At the r²SCAN level, SnGe7 in R3 shows a DOS near EF (about ±0.2 eV) of 0.203 states/eV per atom.

At the r2SCAN+SOC level, BaCu4As2 in Cmmm shows a DOS near EF (about ±0.2 eV) of 0.377 states/eV per atom.

At the PBEsol level, LiMgPtSb in F-43m shows a DOS near EF (about ±0.2 eV) of 0.122 states/eV per atom.

At the r²SCAN level, elemental rubidium in Im-3m, cubic shows a DOS near EF (about ±0.2 eV) of 0.823 states/eV per atom and a mean Fermi speed of 8.239 10⁵ m/s.

According to HSE06, NbVN2 in Pmc21, orthorhombic has a DOS near EF (about ±0.2 eV) of 0.046 states/eV per atom.

At the PBEsol level, AuAg in P4/nmm, tetragonal shows a DOS near EF (about ±0.2 eV) of 0.297 states/eV per atom, a mean Fermi speed of 11.31 10⁵ m/s, a direction-averaged Drude plasma frequency of 8.593 eV, an unscreened plasma energy in the basal plane of 8.765 eV, a c-axis unscreened plasma energy of 8.238 eV and a mean ρ0 × λ over crystal directions of 8.867 10⁻¹⁶ Ω m². When Au0.5Ag0.5 (alloy, Fm-3m) is measured, the plasma energy is 9.02 eV (film, Drude term of a Drude plus two-critical-point model).

At the PBEsol level, Rh3Zn in P4/mmm, tetragonal shows a DOS near EF (about ±0.2 eV) of 1.124 states/eV per atom, a direction-averaged Drude plasma frequency of 5.829 eV, an unscreened plasma energy in the basal plane of 6.324 eV, a c-axis unscreened plasma energy of 4.686 eV, a mean ρ0 × λ over crystal directions of 6.910 10⁻¹⁶ Ω m² and a ρλ figure of merit for basal-plane transport of 6.036 10⁻¹⁶ Ω m².

According to OFR2, Sr2AuGe in Amm2, orthorhombic has a DOS near EF (about ±0.2 eV) of 0.636 states/eV per atom and a mean Fermi speed of 3.303 10⁵ m/s.

According to WC, Sr2RuAlO6 in Fm-3m, cubic (remark: not the ground state) has a DOS near EF (about ±0.2 eV) of 0.285 states/eV per atom, a spin polarisation near the Fermi level of 14.63 % and a max. atomic spin moment ms of 1.224 μB.

According to OFR2, NbSi in Pm-3m, cubic has a DOS near EF (about ±0.2 eV) of 0.804 states/eV per atom and a mean Fermi speed of 4.725 10⁵ m/s.

At the r²SCAN level, WCu5 in P-62m, hexagonal shows a DOS near EF (about ±0.2 eV) of 0.380 states/eV per atom, a direction-averaged Drude plasma frequency of 3.102 eV, an unscreened plasma energy in the basal plane of 3.076 eV, a mean ρ0 × λ over crystal directions of 19.51 10⁻¹⁶ Ω m², a ρλ figure of merit for basal-plane transport of 21.80 10⁻¹⁶ Ω m² and a ρ0λ along c of 16.12 10⁻¹⁶ Ω m².

According to vdW-DF-cx, Si2CGe in P-4m2, tetragonal (at 2.5 gigapascals) has a DOS near EF (about ±0.2 eV) of 0.173 states/eV per atom and a mean Fermi speed of 4.689 10⁵ m/s.

According to HSEsol+SOC, Mg6Bi2N in Fm-3m, cubic has a DOS near EF (about ±0.2 eV) of 0.321 states/eV per atom.

At the r2SCAN+rVV10 level, AgCo7 in P4/mmm, tetragonal shows a DOS near EF (about ±0.2 eV) of 0.710 states/eV per atom, a spin polarisation near the Fermi level of -66.50 % and a max. atomic spin moment ms of 1.964 μB.

At the LDA level, FeRhCoSi in F-43m, cubic (-2% strain applied along the [001] axis) shows a DOS near EF (about ±0.2 eV) of 1.464 states/eV per atom, a mean Fermi speed of 1.912 10⁵ m/s, a spin polarisation near the Fermi level of -66.85 % and a max. atomic spin moment ms of 2.723 μB.

At the LAK level, Ti2V2C3 in I4/mmm, tetragonal shows a DOS near EF (about ±0.2 eV) of 0.580 states/eV per atom.

According to optB88-vdW, Zn2SeS in R3m has a DOS near EF (about ±0.2 eV) of 0.130 states/eV per atom.

According to PBEsol, silicon monoarsenide in I4mm, tetragonal (with the lattice vectors of GeAs) has a DOS near EF (about ±0.2 eV) of 0.231 states/eV per atom, a mean Fermi speed of 13.93 10⁵ m/s, a direction-averaged Drude plasma frequency of 7.654 eV, an unscreened plasma energy in the basal plane of 9.111 eV, a c-axis unscreened plasma energy of 3.115 eV and a mean ρ0 × λ over crystal directions of 11.65 10⁻¹⁶ Ω m².

At the HSE06 level, Y4AgGa in P4/mmm, tetragonal shows a DOS near EF (about ±0.2 eV) of 0.979 states/eV per atom.

According to HSEsol, NbVFe in Imma, orthorhombic has a DOS near EF (about ±0.2 eV) of 0.490 states/eV per atom.

At the SCAN+rVV10 level, TaPd2 in Immm, orthorhombic (under biaxial strain of -1.5% in the (100) plane) shows a DOS near EF (about ±0.2 eV) of 0.530 states/eV per atom, a mean Fermi speed of 5.355 10⁵ m/s, a strain energy of 6.580 meV/atom and an average in-plane stress (tensile positive) of -4.237 GPa.

According to r²SCAN, LaPdMnGe2 in I-4m2, tetragonal (under biaxial strain of +2% in the (110) plane) has a DOS near EF (about ±0.2 eV) of 0.314 states/eV per atom, a spin polarisation near the Fermi level of 11.11 %, a max. atomic spin moment ms of 4.033 μB, a strain energy of 7.739 meV/atom and an average in-plane stress (tensile positive) of 3.144 GPa.

At the PBEsol level, NbAuAl2 in P4/mmm, tetragonal shows a DOS near EF (about ±0.2 eV) of 0.369 states/eV per atom, a mean Fermi speed of 4.984 10⁵ m/s, a G_VRH of 42.41 GPa, a Young's modulus (Voigt–Reuss–Hill average) of 116.3 GPa, a c11 of 251.3 GPa and a c12 of 82.02 GPa.

According to HSE06, Ta2V2CN3 in Pm has a DOS near EF (about ±0.2 eV) of 0.424 states/eV per atom.

According to r²SCAN, CaLa2PtAl3Ge2 in Amm2 has a DOS near EF (about ±0.2 eV) of 0.424 states/eV per atom.

According to BEEF-vdW, SrPtAl2 in R-3m has a DOS near EF (about ±0.2 eV) of 0.766 states/eV per atom and a mean Fermi speed of 4.066 10⁵ m/s.

According to HSE06, CuIr3 in Cmmm, orthorhombic (+2.4% strain applied along the [100] axis) has a DOS near EF (about ±0.2 eV) of 1.033 states/eV per atom, a mean Fermi speed of 4.168 10⁵ m/s, a strain energy of 7.607 meV/atom and a uniaxial normal stress (compression negative) of 7.129 GPa.

According to r2SCAN+D3(BJ), La2PSe in P4/mmm, tetragonal (with the lattice vectors of La2AsSe) has a DOS near EF (about ±0.2 eV) of 0.383 states/eV per atom and a mean Fermi speed of 6.795 10⁵ m/s.

According to PBEsol, HfZr3P2 in I4mm has a DOS near EF (about ±0.2 eV) of 0.539 states/eV per atom, a G_VRH of 67.04 GPa, a Young's modulus (Voigt–Reuss–Hill average) of 174.9 GPa, a c11 of 205.3 GPa, a c12 of 146.6 GPa and a c13 of 84.48 GPa.

According to HSE06, TiPt4Al in Cmmm (+1% biaxial strain in the (001) plane) has a DOS near EF (about ±0.2 eV) of 0.341 states/eV per atom, a strain energy of 1.937 meV/atom and an average in-plane stress (tensile positive) of 2.093 GPa.

At the MS-B86bl level, ZrAgInAl in Pmmm, orthorhombic shows a DOS near EF (about ±0.2 eV) of 0.362 states/eV per atom and a mean Fermi speed of 5.983 10⁵ m/s.

According to LDA, Sc2Co3Ga in R-3m, rhombohedral (-1% strain applied along the [1-100] axis) has a DOS near EF (about ±0.2 eV) of 1.153 states/eV per atom, a strain energy of 1.067 meV/atom and a uniaxial normal stress (compression negative) of -2.040 GPa.